{"compound": "Ca3HfTiO7", "space_group": "I4mm", "system": "at 16 GPa", "method": "GGA-PBEsol", "average volume per atom [Å³/atom]": 11.8}
{"compound": "rhombohedral Ru₃Ir₂Ni₂", "space_group": "R-3m, no. 166", "system": "ε_biax = +1% in the (10-10) plane", "method": "r2SCAN meta-GGA", "average volume per atom [Å³/atom]": 13.2}
{"compound": "monoclinic La₂Si₂O₇", "space_group": "C2/m, no. 12", "expt.": "La2Si2O7 (P-1): volume 13.17 Å³/atom (diffraction)", "method": "HSE06 hybrid DFT", "average volume per atom [Å³/atom]": 14.7}
{"compound": "trigonal Pd₂In₃", "space_group": "P-3m1, no. 164", "system": "ε_biax = +2.4% in the (0001) plane", "method": "CHGNet 0.3.0 (machine-learned potential)", "average volume per atom [Å³/atom]": 21.2}
{"compound": "cubic Be₃PbS₄", "space_group": "P-43m, no. 215", "method": "PET-OMat-S (machine-learned potential)", "average volume per atom [Å³/atom]": 19.2}
{"compound": "tetragonal NpCu₄Al₈", "space_group": "I4/mmm, no. 139", "system": "ε_biax = +1.5% in the (001) plane", "method": "r2SCAN meta-GGA", "average volume per atom [Å³/atom]": 15.3}
{"compound": "MoCo2Pt", "space_group": "I4/mmm", "system": "at 5 GPa", "method": "PET-OMat-S (machine-learned potential)", "average volume per atom [Å³/atom]": 12.8}
{"compound": "TaNb3C4", "space_group": "P21/m", "system": "at 3 GPa", "method": "PET-OMat-S (machine-learned potential)", "average volume per atom [Å³/atom]": 11.3}
{"compound": "C5As4", "space_group": "R3c", "method": "BEEF-vdW", "average volume per atom [Å³/atom]": 29.4}
{"compound": "trigonal Ge₂SnS₃", "space_group": "P-3m1, no. 164", "method": "GGA-PBEsol", "average volume per atom [Å³/atom]": 20.5}
{"compound": "gillespite-type SrCrSi₄O₁₀", "expt.": "volume 13.50 Å³/atom (diffraction)", "method": "HISS", "average volume per atom [Å³/atom]": 13.5}
{"compound": "CSe2", "space_group": "Pbcn", "method": "HSE06+D3", "average volume per atom [Å³/atom]": 34.2}
{"compound": "tetragonal CsCdCl₂Br", "space_group": "P4/mmm, no. 123", "method": "BLYP", "average volume per atom [Å³/atom]": 34.1}
{"compound": "Tl4CdHgS4", "space_group": "P2/m", "method": "r2SCAN meta-GGA", "average volume per atom [Å³/atom]": 28.6}
{"compound": "monoclinic Ba₃IrO₆", "space_group": "C2/m, no. 12", "system": "ε_biax = -1.2% in the (010) plane", "method": "HSE06 hybrid DFT", "average volume per atom [Å³/atom]": 16.6}
{"compound": "orthorhombic InGa₅Al₂P₂As₆", "space_group": "Fmm2, no. 42", "system": "ε_biax = -3% in the (001) plane", "method": "r2SCAN meta-GGA", "average volume per atom [Å³/atom]": 22.0}
{"compound": "tetragonal In₄As₃Sb", "space_group": "P-4m2, no. 115", "method": "rSCAN", "average volume per atom [Å³/atom]": 30.0}
{"compound": "Ge2Te3", "space_group": "Pnma", "method": "rev-vdW-DF2", "average volume per atom [Å³/atom]": 30.5}
{"compound": "monoclinic NbWMoSe₆", "space_group": "Cm, no. 8", "system": "ε_biax = -2% in the (010) plane", "method": "rVV10", "average volume per atom [Å³/atom]": 21.0}
{"compound": "tetragonal CdHg₄S₅", "space_group": "I-4, no. 82", "method": "Stillinger-Weber (force field)", "average volume per atom [Å³/atom]": 25.1}
{"compound": "cubic Pt₃Cd₇", "space_group": "Im-3m, no. 229", "method": "GGA-PBEsol", "average volume per atom [Å³/atom]": 20.5}
{"compound": "orthorhombic PbTiO₃", "space_group": "Amm2, no. 38", "expt.": "PbTiO3 (P4mm): volume 12.68 Å³/atom (298 K, diffraction)", "method": "GGA-PBEsol", "average volume per atom [Å³/atom]": 12.3}
{"compound": "orthorhombic Ba₂Bi₂S₇", "space_group": "Imma, no. 74", "method": "MACE-MPA-0 (machine-learned potential)", "average volume per atom [Å³/atom]": 28.8}
{"compound": "C14 TiCr₂", "space_group": "P6₃/mmc, no. 194", "system": "at p = 6 GPa", "expt.": "TiCr2 (P63/mmc) at ambient pressure: volume 14.05 Å³/atom (diffraction)", "method": "PET-MAD-S 1.6 (machine-learned potential)", "average volume per atom [Å³/atom]": 12.9}